compound  symmetry  system  functional  remark  result  lab value
corundum-type Co₄Nb₂O₉  -  -  Boltzmann equation in r²SCAN+U  without scattering by spins  lattice thermal conductivity anisotropy κ_max/κ_min at 300 K (r2SCAN+U, BTE) 1.03; smallest principal value of the lattice thermal conductivity tensor at 300 K from the Boltzmann transport equation with r²SCAN+U 4.35 W/(m K); average κ_lat (r2SCAN+U, 300 K) 4.44 W/(m K)  -
SrYbZn2O4  P21/c  -  r2SCAN meta-GGA  -  heat of formation -2.33 eV/atom  -
cubic Laves phase ZrV₂  -  (331)-oriented surface  DFT (PBEsol)  -  vacuum work function 3.63 eV  -
Al2 Cs4 Hg3 In2 Te12 Zn1  C2  (100)-oriented surface  r2SCAN meta-GGA  -  specific surface energy 0.32 J m⁻²  -
sulvanite (Cu₃VS₄)  -  -  PBEsol with ACBN0's U's  -  calculated electronic band gap from the ACBN0 pseudohybrid functional 1.25 eV  optical gap 1.3 eV (at an unstated temperature, by infrared absorption)
Y₃AlSi₅ (yttrium aluminum silicide)  P6̄2m  (202̄1)-oriented surface  DFT (PBEsol)  -  specific surface energy 0.96 J m⁻²  -
ZrTaB₄ (zirconium tantalum boride)  P6/mmm  (101̄3)-oriented surface  r2SCAN meta-GGA  -  vacuum work function 4.06 eV  -
As3 Li1 O8  Cmmm  (100)-oriented surface  r2SCAN meta-GGA  -  IP 8.14 eV  -
Sm₂Zr₃O₉ (samarium zirconium oxide)  C2  -  r2SCAN meta-GGA  -  crystallographic density D_x 6.54 g/cm3; energy above the convex hull of competing phases 54 meV per atom  -
V6GaSi  Pm-3  -  DFT (PBEsol)  -  bulk modulus 196 GPa  -
intermetallic Pt₂HfAl  P6₃/mmc  -  r2SCAN meta-GGA  -  crystallographic density D_x 14.66 g/cm3; energy above the convex hull of competing phases -67 meV per atom; atomization energy per atom 6.58 eV/atom; density of states at the Fermi energy 0.42 per eV per atom  -
intermetallic Li₂MgAg  Fm3̄m  (110)-oriented surface  r2SCAN meta-GGA  -  specific surface energy 0.69 J m⁻²  -
MgGeN2  P-4m2  temperature: 300  Boltzmann equation in PET-MAD, on a structure that the potential relaxed and DFT didn't  -  coherence fraction κ_C/κ_L at 300 K (MLIP, BTE) 0.00 %; fraction of the scattering of heat-carrying phonons arising from four-phonon (4ph) processes at 300 K in a Boltzmann transport calculation with a machine learning interatomic potential (MLIP) 2.0 %; phonon mean free path at 50% cumulative lattice thermal conductivity at 300 K (BTE, machine-learning potential) 180.0 nm; phonon thermal conductivity along a at 300 K from the BTE with MLIP force constants 113.36 W/(m K); BTE-calculated LTC along the b axis at 300 K using a machine-learning force field (MLFF) 113.36 W/(m K); κ_ph ∥ c (300 K, BTE, ML potential) 82.03 W/(m K)  -
TlBiTe₂ (thallium bismuth telluride)  R3̄m  -  HSE06 hybrid DFT  without spin-orbit coupling  calculated band gap 0.67 eV  -
GePO3N  P1  (1-11) surface  r2SCAN meta-GGA  -  specific surface energy 1.26 J m⁻²  -
Hg₂O (mercury oxide)  Cm  -  r²SCAN+D4  -  magnetic moment 0.00 μB/atom  -
YCoC  Pmmm  -  r2SCAN meta-GGA  -  bulk modulus 135 GPa  -
Cu3Se4  R-3m  (11-26) surface  r²SCAN+rVV10  perhaps lowered by a distortion  specific surface energy 0.42 J m⁻²  -
ScZrN₂ (scandium zirconium nitride)  R3̄m  spin-orbit: if heavy  isotropic Eliashberg theory in r²SCAN  -  r2SCAN-based isotropic Migdal–Eliashberg critical temperature corrected for spin-orbit interaction where applicable 4.3 K  -
KBaNb2O6  Fm-3m  -  r2SCAN meta-GGA  -  heat of formation -2.98 eV/atom  -
Nb₂Cr₂C₃ (niobium chromium carbide)  C2/m  -  r2SCAN meta-GGA  -  average volume per atom 11.1 Å³ per atom  -
La2 O6 Sr1  C2/m  -  r2SCAN meta-GGA  -  bulk modulus 111 GPa  -
RuNbN  P4/nmm  -  r2SCAN meta-GGA  -  average volume per atom 12.0 Å³ per atom  -
Ba1 Cu1 Sc1 Se2 Te1  Cmcm  -  r²SCAN+rVV10  -  calculated Kane energy E_P of the lowest direct interband transition 0.00 eV  -